DFT results

1. Zr3S2Se2Te2 [P3m1]: r2SCAN+D3(BJ) density of states within about 0.2 eV of the Fermi level 0.177 states/eV per atom
2. UAu2 [P6/mmm]: HISS (remark: not the ground state; doubtful: it relaxed to a cell whose proportions differ from the given one's by over 8%) density of states within about 0.2 eV of the Fermi level 0.410 states/eV per atom, spin polarisation near the Fermi level 8.68 %, largest spin moment on one atom 2.143 μB [observed: ordered moment = 1 μB (for U, 2 K, magnetometry and neutron diffraction)]
3. Ti4Ru3Al [Pmmm]: TPSS density of states within about 0.2 eV of the Fermi level 0.474 states/eV per atom
4. Sr3Zn2Sn2 [Immm], (001) plane strained biaxially by -3%: GGA-PBEsol density of states within about 0.2 eV of the Fermi level 0.650 states/eV per atom, energy relative to the unstrained cell 13.11 meV/atom, mean in-plane stress, positive in tension -2.155 GPa
5. Au2Ag6As [Immm]: BEEF-vdW density of states within about 0.2 eV of the Fermi level 0.322 states/eV per atom
6. Zr3Rh2PdAlIn2 [Amm2]: HSE density of states within about 0.2 eV of the Fermi level 0.381 states/eV per atom
7. Rh7Li [Fm-3m]: BLYP density of states within about 0.2 eV of the Fermi level 1.319 states/eV per atom
8. NbZrInAl [P4mm]: r²SCAN density of states within about 0.2 eV of the Fermi level 0.472 states/eV per atom
9. Pt4GeTe5 [R-3m]: rMS-RPBEl density of states within about 0.2 eV of the Fermi level 0.453 states/eV per atom
10. Mn2IrRu2PtAl2 [P-4m2], lattice fixed to that of Mn2IrCo2PtAl2: LDA density of states within about 0.2 eV of the Fermi level 0.634 states/eV per atom, spin polarisation near the Fermi level 93.81 %, largest spin moment on one atom 3.113 μB
11. AlB2-type BaGa2: PBEsol+SOC density of states within about 0.2 eV of the Fermi level 0.675 states/eV per atom, mean Fermi velocity 2.922 10⁵ m/s
12. Ti6CoGa2 [P-62m]: LDA density of states within about 0.2 eV of the Fermi level 1.359 states/eV per atom
13. VS [I4_1md], lattice fixed to that of NbS: GGA-PBEsol density of states within about 0.2 eV of the Fermi level 1.102 states/eV per atom, mean Fermi velocity 2.239 10⁵ m/s, shear modulus (Hill average) 67.21 GPa, Young's modulus (Hill average) 158.4 GPa, elastic constant C11 191.7 GPa, elastic constant C12 24.43 GPa
14. La2Ir3GaSi4 [P-4m2], at 6 GPa: WC density of states within about 0.2 eV of the Fermi level 0.634 states/eV per atom
15. In3Te4 [R-3m], ε_[0001] = +1.5%, uniaxial: rVV10 density of states within about 0.2 eV of the Fermi level 0.254 states/eV per atom, energy relative to the unstrained cell 0.692 meV/atom, uniaxial stress, positive in tension 0.453 GPa
16. HfNbGaC [P-6m2], lattice fixed to that of TiNbGaC: HSEsol density of states within about 0.2 eV of the Fermi level 0.190 states/eV per atom
17. Y3PSb2 [P-3m1], (0001) plane strained biaxially by +1.5%: MGGAC density of states within about 0.2 eV of the Fermi level 0.091 states/eV per atom
18. NbAu5 [Cmmm], (001) plane strained biaxially by +2%: r²SCAN density of states within about 0.2 eV of the Fermi level 0.758 states/eV per atom, energy relative to the unstrained cell 3.087 meV/atom, mean in-plane stress, positive in tension 1.448 GPa
19. Ga3TiSn2N2 [P3m1]: HSE density of states within about 0.2 eV of the Fermi level 0.309 states/eV per atom
20. YCoIn5 [P4/mmm], +2.4% axial strain along [001] at fixed cross-section: BLYP density of states within about 0.2 eV of the Fermi level 0.474 states/eV per atom, energy relative to the unstrained cell 3.683 meV/atom, uniaxial stress, positive in tension 1.777 GPa
21. SrAg3Al2 [P6/mmm], +3% uniaxial strain along [0001]: r2SCAN+rVV10 density of states within about 0.2 eV of the Fermi level 0.426 states/eV per atom, uniaxial stress, positive in tension 3.023 GPa
22. MnCoNi2 [C2/m]: rVV10 density of states within about 0.2 eV of the Fermi level 1.417 states/eV per atom, mean Fermi velocity 2.274 10⁵ m/s, spin polarisation near the Fermi level -0.55 %, largest spin moment on one atom 2.439 μB
23. Au2CuSn4 [R-3m]: HSE (remark: doubtful: the k-mesh, or the interpolation on it, may be too coarse) density of states within about 0.2 eV of the Fermi level 0.356 states/eV per atom
24. V7Co [Pm-3], lattice fixed to that of Ta7Co: r²SCAN density of states within about 0.2 eV of the Fermi level 1.626 states/eV per atom
25. ScNbMnFe [P4_2/mmc], (001) plane strained biaxially by +1.5%: r²SCAN density of states within about 0.2 eV of the Fermi level 0.859 states/eV per atom, spin polarisation near the Fermi level -21.92 %, largest spin moment on one atom 3.156 μB
26. MnFeB8 [P2/m]: r²SCAN density of states within about 0.2 eV of the Fermi level 0.169 states/eV per atom, spin polarisation near the Fermi level -25.00 %, shear modulus (Hill average) 238.0 GPa, Young's modulus (Hill average) 557.7 GPa, largest spin moment on one atom 0.687 μB, Poisson's ratio (Hill average) 0.172
27. MgGeBi2 [P4/mmm]: MS-B86bl (remark: doubtful) density of states within about 0.2 eV of the Fermi level 0.493 states/eV per atom, mean Fermi velocity 9.332 10⁵ m/s
28. ZrGaAl2 [P4/mmm]: HSEsol+SOC density of states within about 0.2 eV of the Fermi level 0.425 states/eV per atom, mean Fermi velocity 7.184 10⁵ m/s, shear modulus (Hill average) 63.59 GPa, Young's modulus (Hill average) 160.3 GPa, elastic constant C11 190.8 GPa, elastic constant C12 85.40 GPa
29. PdNi2AuIn2 [Cmmm]: vdW-DF-C09 density of states within about 0.2 eV of the Fermi level 0.614 states/eV per atom
30. Ti2RuNi2Ag5 [P4/mmm]: HSE density of states within about 0.2 eV of the Fermi level 0.447 states/eV per atom, spin polarisation near the Fermi level 0.04 %, largest spin moment on one atom 2.090 μB
31. NbCo3Si2 [P4/mmm]: MS2 density of states within about 0.2 eV of the Fermi level 0.422 states/eV per atom, spin polarisation near the Fermi level 43.15 %, largest spin moment on one atom 0.673 μB
32. Cr2TaMoC4 [Pmm2], -1.5% uniaxial strain along [010]: N12 density of states within about 0.2 eV of the Fermi level 0.501 states/eV per atom